Crystal, Space group, System, Method, Remark, Magnetic moment [μ_B/atom], experimental value
FeCo4Ga3, R-3m, -3% biaxial strain in the (0001) plane, MS-B86bl, -, 0.7, -
Y3Co7Ru2, R-3m, -, DFT (PBEsol), -, 0.4, -
ScAgCu2F8, I-4, +2.4% biaxial strain in the (001) plane, r2SCAN meta-GGA, -, 0.2, -
NpSi, P21/m, -, DFT (PBEsol), -, 0.0, -
K2MnGeF6, R-3, -, MS-B86bl, -, 0.5, -
CeRuBiO, P4/nmm, -, r2SCAN+SOC, -, 0.2, -
WV3S2Se6, P3m1, on the lattice of WMo3S2Se6, MGGAC, -, 0.2, -
Fe3Se4, P63/m, on the lattice of Ti3Se4, DFT-LDA, -, 0.7, "unstrained Fe3Se4 (C2/m): saturation moment per atom 0.1286 μB (powder, experimental value quoted from Lambert-Andron 1969)"
Fe2Li6CuAg, Cm, -, DFT (PBEsol), -, 0.5, -
Ca2ScMoO6, C2/m, -, vdW-DF-cx, doubtful, 0.0, -
BaAg2MnS4, I222, -, r2SCAN meta-GGA, -, 0.4, -
NaMnAsO4, I-4, -, r2SCAN meta-GGA, -, 0.7, -
W2VS5Te, P3m1, -, r2SCAN+D3(BJ), -, 0.1, -
VSnSe3Te, Cm, -, r2SCAN+D3(BJ), -, 0.2, -
Cu2CoSn, F-43m, on the lattice of Au2CoSn, BEEF-vdW, -, 0.4, -
Rh3Ni, P63/mmc, -, DFT (PBEsol), doubtful, 0.6, -
PuPd2Si2, I4/mmm, +2.4% biaxial strain in the (110) plane, HSE06 hybrid DFT, -, 0.0, -
Cu2Cr3SbSe8, R-3m, spins up-up-down, AM05, -, 0.2, -
UPt4B, P6/mmm, +0.5% biaxial strain in the (11-20) plane, r2SCAN meta-GGA, "doubtful: the cells may be in different spin or electronic states, so their differences needn't come from the stated change", 0.4, -
CrSiS3, R-3, -, r2SCAN+rVV10, not the ground state, 0.6, -
Gd2AgZn, P4/mmm, -1% biaxial strain in the (001) plane, DFT (PBEsol), -, 3.7, -
TaMnSe5, P21/m, +1.5% uniaxial strain along [010], DFT-LDA, not the ground state, 0.5, -
MnBeSe2, P-4m2, spins up-up-down, r2SCAN meta-GGA, -, 0.4, -
Mn2Cl2BrI, Cm, spins up-up-down, DFT-LDA, -, 0.6, -
AlB2-type CrB2, -, +1.5% biaxial strain in the (0001) plane, DFT-LDA, -, 0.0, -
BaMnSb2O8, C2/m, spins up-up-down, DFT (PBEsol), -, 0.1, -
Co4NiAl3, P4mm, +1.12% shear strain between [001] and [100], DFT (PBEsol), -, 0.6, -
Cd3Y4Fe2, P2/m, spins ferromagnetic, HSE06 hybrid DFT, -, 0.4, -
V4Mn5O12, C2/c, -, mBEEF, -, 1.5, -
BaMnCO3F2, P63/m, spins alternating (0001) planes, PBE0-1/3, -, 0.0, -
TaMn2In, P4/mmm, -, v2-sregTM, -, 0.5, -
Y2CoNi4Si3, P-4m2, -2% uniaxial strain along [100], r2SCAN meta-GGA, -, 0.2, -